First-principles data

r²SCAN gives GaKSi in P63/mmc an electron effective mass of 0.32 m_e. PBEsol gives SnAuAg in I4mm a volume of 19.3 Å³/atom. HSE06 gives ordered In0.8Ga0.2N in Immm a calculated band gap of 1.05 eV. Experimentally, In0.8Ga0.2N (alloy, P63mc) has a band gap of 0.98 eV (film, 10 K, photoluminescence). PET-OMat-S (machine-learned potential) gives delafossite CuFeO2 in R-3m (remark: without LO-TO splitting) a highest zone-center phonon of 646 cm-1. As measured, it has a highest zone-centre phonon of 692 cm⁻¹ (delafossite 3R rhombohedral, single crystal, 300 K, polarized micro-Raman). DD-r²SCANH predicts that Ca5Sr3N4F4 in Cm has a calculated band gap of 3.53 eV. SevenNet-l3i5 (machine-learned potential) predicts that SnNiLuLi in F-43m has a shear modulus (Hill average) of 39.99 GPa, a Young's modulus (Hill average) of 105.3 GPa, an elastic constant C11 of 131.6 GPa, an elastic constant C12 of 77.75 GPa, an elastic constant C44 of 52.17 GPa and a Poisson's ratio (Hill average) of 0.317. r²SCAN gives Au6PdLi in I4/mmm (remark: without LO-TO splitting) a highest zone-center phonon of 333 cm-1. PBEsol predicts that Ga3AlYSr in R3m has a longitudinal speed of sound in a polycrystal of 4.713 km/s, a transverse speed of sound in a polycrystal of 2.803 km/s and an elastic Debye temperature of 338.2 K. PBEsol gives TaVS5 in P-1 a volume of 18.3 Å³/atom. optB88-vdW predicts that ordered InP0.5Sb0.5 in I-42d has a highest zone-centre vibration of the computed cell of 293.1 cm⁻¹. SevenNet-0 (machine-learned potential) predicts that SnHgCu2Se2Te2 in Fmm2 (-1% axial strain in the [010] direction) has an energy relative to the unstrained cell of 0.248 meV/atom and a uniaxial stress, positive in tension of -0.282 GPa. DSH predicts that InAlN2 in P3m1 (-0.75% uniaxial strain along [0001]) has a calculated smallest direct gap of 2.004 eV. As measured, Al0.5In0.5N (alloy, wurtzite, P63mc) has an optical gap of 2.56 eV (film, sputtered on sapphire, degenerate n-type 10^20-10^21 cm-3, Burstein-Moss shifted).